compound, symmetry, system, theory, remark, result, experimental value
ordered Sn0.2Si0.8C, #156, "neutral interstitial C, 30-atom simulation cell", DFT-PBE, -, total magnetization of the cell 2 μ_B; maximum spin magnetic moment on a single atom 0.795 μ_B, -
CoFe, Imma, "(001) surface, 7.9 Å film", DFT-PBEsol, -, net magnetic moment μ 2.2 μB/atom, -
Al4PAs2Sb, #111, -, DFT-r2SCAN, -, calculated energy gap 1.0 eV, -
Zr2Hf2CN3, #139, -, WC, doubtful: it includes the strain energy of another functional's geometry, mixing energy relative to ZrHfN2 and ZrHfC2 in the P4/mmm structure -32.41 meV per atom, -
In3NPSb, #156, "(11-20) face, t_film = 6.1 Å", DFT-PBEsol, -, electron affinity (EA) 4.6 eV, -
bismuth sodium titanate (NaBiTi2O6), #146, -, DFT-PBEsol, -, total (electronic + ionic) dielectric constant 72, "Bi0.5Na0.5TiO3 (alloy, perovskite, rhombohedral, R3c): static permittivity 705 (ceramic, 298 K, at 100 kHz, 95% dense, LCR meter)"
Zr2TiC3 (zirconium titanium carbide), #71, -, DFT-PBE, -, electronic density of states near the Fermi level (within about 0.4 eV) 0.169 states/eV per atom; isotropically averaged Drude plasma energy 3.228 eV; orientationally averaged ρλ figure of merit 28.90 10⁻¹⁶ Ω m²; mixing energy relative to ZrC and TiC in the Fm-3m structure 64.01 meV per atom, -
bismuth telluride chloride (BiTeCl), #186, "Sb substituting for Te, +4.5% biaxial strain in the (0001) plane (indexed on the ordered cell), 25% Sb doping", DFT (LDA), doubtful, total magnetization of the cell 0.040 μ_B; maximum spin magnetic moment on a single atom 0.008 μ_B, -
CrB-type NbB, Cmcm, "(001) surface, 7.9 Å film", vdW-DF-C09, -, work function Φ 3.4 eV, NbB (Cmcm): work function 3.61 eV (298 K)
Zr2AlN (zirconium aluminum nitride), #194, "(10-10) face, t_film = 11.3 Å", DFT-r2SCAN, -, electronic density of states near the Fermi level (within about 0.2 eV) 0.615 states/eV per atom, -
Zn2PI, #160, "two-dimensional (2D) nanosheet, 4L", PBE+D3(BJ), doubtful, ionisation energy 4.0 eV, -
zincblende cadmium sulphide, #216, -, PET-OMAD-S+D3(BJ) (machine-learned potential), -, incompressibility 65 GPa, "CdS (wurtzite, P63mc): bulk modulus 62.7 GPa"
InAlGa2PAs3, Pm, -, PET-OMAD-S (machine-learned potential), -, frequency of the highest optical mode at Γ in the computed cell 399.2 cm^-1; mixing energy relative to InGa3PAs3 and InAl3PAs3 in the Pm structure -2.613 meV per atom, -
ordered ZrSi0.5Ge0.5, #31, "(100) face, t_film = 7.6 Å", r2SCAN+D3(BJ), -, calculated energy gap 0.0 eV, -
CuPt-ordered In0.5Ga0.5Sb, -, "(11-20) face, t_film = 4.5 Å", DFT-PBE, -, electron affinity (EA) 3.8 eV, -
potassium metal (K), -, "(0001)-oriented film, around 8 Å in thickness", PBE+D3(BJ), -, electronic density of states near the Fermi level (within about 0.2 eV) 0.767 states/eV per atom, -
TiRu2GeO8, #71, -, DFT (LDA), -, net magnetic moment μ 0.1 μB/atom, -
LaNi2Ge2 (lanthanum nickel germanide), #139, -, DFT (LDA), -, mean atomic volume 16 Å³/atom, -
ordered Ga0.75Al0.25As, #6, -, DFT-PBEsol, -, mean atomic volume 23 Å³/atom, -
CdAl2Se4, C2, -, DFT-PBEsol, -, calculated energy gap 2.0 eV, "CdAl2Se4 (I-4): band gap 2.95 eV (single crystal, 295 K, transmittance and reflectance)"
KFe2As2, I4/mmm, "(101) surface, 3.6 Å film", AM05, doubtful: it includes the strain energy of another functional's geometry, surface energy σ 1.0 J/m², -
ScIn2GaO6 (scandium indium gallium oxide), #146, -, DFT-PBE, -, polycrystalline shear modulus in the Voigt-Reuss-Hill approximation 66.05 GPa; Hill-averaged Young's modulus 174.7 GPa; single-crystal elastic constant C11 280.7 GPa; single-crystal elastic constant C12 144.3 GPa; single-crystal elastic constant C13 104.7 GPa; single-crystal elastic constant C33 227.5 GPa, -
α-zirconium, -, "(10-10) face, t_film = 8.3 Å", DFT-PBEsol, -, nearest-neighbor distance averaged over all atoms 3.007 Å; film thickness t from the outermost nuclear positions 5.108 Å; minimum distance between any two atoms 3.007 Å, -
In5P4As, R3m, -, DFT-PBE, doubtful: the gap is so narrow that the bands may be crossed or inverted, calculated direct band gap 0.098 eV, -
BiAsSeTe2, #160, -, PBE+D3(BJ), -, mean atomic volume 28 Å³/atom, -
La2Al2I (lanthanum aluminum iodide), #194, "neutral missing I atom, pure-element reservoirs, 40-atom supercell", PET-MAD-S 1.6 (machine-learned potential), -, energy of formation 4.1 eV, -
LaSi2TaO8, #119, "(100) face, t_film = 3.4 Å", HSE06@PBE, -, calculated energy gap 3.8 eV, -
HfZrSn2S8 (hafnium zirconium tin sulfide), #6, -, optB88-vdW, -, calculated energy gap 0.8 eV, -
Ge2CO2, I-4m2, "N substituting for O, under -0.5% of biaxial strain in the (001) plane (on the ordered crystal's own axes), 1 in 10", PBE+D3(BJ), -, substitutional energy 4.1 eV, -
SbGaSe2S, -, sheet, PBE+D3(BJ), doubtful, electron affinity (EA) 4.8 eV, -
quaternary Heusler VFeCoAl, F-43m, "(110) surface, 6.0 Å film", AM05, doubtful: it includes the strain energy of another functional's geometry, surface energy σ 2.8 J/m², -
NaCl-type thallium(I) iodide, -, "neutral missing Tl atom, I-rich environment, 32 atoms per supercell", DFT-PBE, -, energy of formation 0.1 eV, -